Compound	Symmetry	Case	Functional	Calculated band-gap energy [eV]	experiment
orthorhombic barium bromide	-	structure from r2SCAN with the rVV10 vdW correction	B3LYP	5.77	-
BaGa4Se7 (BGSe)	Pc, No. 7	structure from r2SCAN with the rVV10 vdW correction	r2SCAN0	3.55	band gap = 2.64 eV
SbSBr (antimony sulfobromide)	Pnma, No. 62	structure from r2SCAN with the rVV10 vdW correction	DD-RSH-CAM with spin-orbit coupling	2.53	optical gap = 2.2 eV (approximate, light absorption)
rock-salt AgCl	Fm-3m	-	HSE06+D3	2.40	band gap = 3.0 eV
FeK2Ge3Se8	P2_1, No. 4	-	DFT (PBE)	0.20	band gap = 1.95 eV (monoclinic)
CsCu2I3	Cmcm	on the r2SCAN+rVV10 structure	PBE0	3.92	-
antifluorite magnesium silicide	-	structure relaxed at the r²SCAN level	G0W0@HSE06	0.88	band gap = 0.77 eV (antifluorite, 0 K)
GaN (gallium nitride)	-	-	r2SCAN0	4.33	band gap = 3.4 eV (bulk)
ZnGdCsTe3	Cmcm, No. 63	-	r2SCANh	2.34	optical gap = 2.13 eV (at an unstated temperature, by optical absorption, on a single crystal)
c-zirconium(IV) nitride	I-43d, No. 220	structure relaxed at the r²SCAN level	r2SCAN's gap plus its shift to 300 K, by r2SCAN's harmonic phonons, and in part a learned potential's expansion of a structure that it relaxed and DFT didn't	0.95	band gap = 1.6 eV (cubic (c-Zr3N4))
Na2MoO4 (sodium molybdate)	Fd-3m, No. 227	-	r2SCAN meta-GGA	4.85	optical gap = 4.57 eV (absorption edge from [F(R)hv]^2 plot, UV-Vis diffuse reflectance)
LiCu3TiS4	P-43m	on the r2SCAN structure	mBJ	1.67	band gap = 2.23 eV (powder, diffuse reflectance)
Ag4V2O7	Pbca	-	r2SCAN+D4	1.61	-
CoF2 (cobalt(II) fluoride)	P4_2/mnm, No. 136	-	RPBE	0.80	-
M'-type yttrium tantalate	-	structure relaxed at the r²SCAN level	QSGW with the vertex	7.06	optical gap = 5.1 eV (at an unstated temperature, from absorption and luminescence, on a powder)
calcite-type vanadium borate	-	at the r2SCAN+U geometry	CAM-B3LYP	6.47	-
Sr(NO3)2 (strontium nitrate)	Pa-3, No. 205	-	PBE0	6.77	-
chalcopyrite CdGeAs2	I-42d	on the r2SCAN+rVV10 structure	B3LYP	0.63	band gap = 0.53 eV (chalcopyrite, 298 K)
BaZnF4 (barium zinc fluoride)	Cmc2_1, No. 36	-	LAK	5.39	-
MnGeP2	I-42d	-	HSE06 hybrid DFT	1.98	-
LuCd4O10B3	Cm, No. 8	-	r2SCAN+rVV10	2.64	-
stibnite antimony trisulfide	Pnma, No. 62	-	vdW-DF2	1.27	band gap = 1.7 eV (antimonite)
NaGe3P3	Pmc2_1, No. 26	-	HSE06 hybrid DFT	1.86	optical gap = 2.06 eV (at an unstated temperature, by diffuse reflectance)
Zr2Ba3S7	P4_2/mnm, No. 136	structure from r2SCAN with the rVV10 vdW correction	CAM-B3LYP	4.28	band gap = 1.28 eV (single crystal, 295 K, photoluminescence peak)
MoNa3O4Cl	P4/nmm, No. 129	structure relaxed at the r²SCAN level	PBEsol-1/2	5.49	-
CaWO4	I41/a	on the r2SCAN structure	an optimally tuned hybrid with spin-orbit coupling	6.57	-
mullite-type Ga4Bi2O9	-	-	revTPSS	2.94	band gap = 2.75 eV (powder)
ReCl3 (rhenium trichloride)	R-3m, No. 166	-	HSE06+D3	1.51	-
NaCl (sodium chloride)	-	structure relaxed at the r²SCAN level	QSGW with the vertex	8.81	band gap = 8.5 eV (rock-salt, approximate)
sulvanite Cu3NbSe4	P-43m	-	HSE06+D3	2.17	band gap = 2.13 eV (optical)
defect chalcopyrite CdIn2Te4	I-4	on the r2SCAN+rVV10 structure	LC-ωPBE	5.92	band gap = 1.2 eV (295 K, photocurrent spectroscopy)
Sr2CaWO6	P21/c	-	HSE06, corrected for spin-orbit coupling	4.66	band gap = 3.51 eV (double perovskite, powder, optical gap quoted from earlier work)